* Pb3HfTi2O9 (space group P4mm): DFT-HSE06 E_f -2.4 eV per atom
* cubic V6NiPt (space group Pm-3): MS1 E_f -0.4 eV per atom
* BaAg2SiSe2S2 (space group Fmm2): DFT-PBEsol E_f -0.8 eV per atom
* rhombohedral In2Al5P3As4 (space group R3m): DFT-PBEsol E_f -0.4 eV per atom
* cubic CaLaAuGa (space group F-43m): MS-PBEl E_f -0.7 eV per atom
* hexagonal ReIr3 (space group P63/mmc): AM05 E_f -0.1 eV per atom
* tetragonal TaRuCu (space group I4mm): optB88-vdW E_f -0.2 eV per atom
* In2Ga3AlP6 (space group P-4m2): DFT (LDA) (remark: doubtful: it includes the strain energy of another functional's geometry) E_f -0.4 eV per atom
* Bi2P2Te4IBr3 (space group Cm): HSE06+D3(BJ) E_f -0.3 eV per atom
* trigonal SrZnS2O8 (space group P-3m1): DFT-PBEsol E_f -1.9 eV per atom
* trigonal HfTaSnSe6 (space group P3m1): vdW-DF2 E_f -0.7 eV per atom
* rhombohedral Al2AsSb (space group R3m): DFT-HSE06 (remark: doubtful: it includes the strain energy of another functional's geometry) E_f -0.4 eV per atom
* Hf2N (space group P-3m1): WC (remark: doubtful: it includes the strain energy of another functional's geometry) E_f -1.3 eV per atom
* orthorhombic Cl3F (space group Cmc21): PBEsol+D3(BJ) E_f -0.4 eV per atom
* tetragonal WPtAu (space group I4mm): DFT-PBEsol E_f 0.0 eV per atom
* CdAg (space group P4/nmm): rev-vdW-DF2 E_f 0.0 eV per atom; vs measured: CdAg (Pm-3m): formation enthalpy = -18 kJ/mol, or -0.093 eV/atom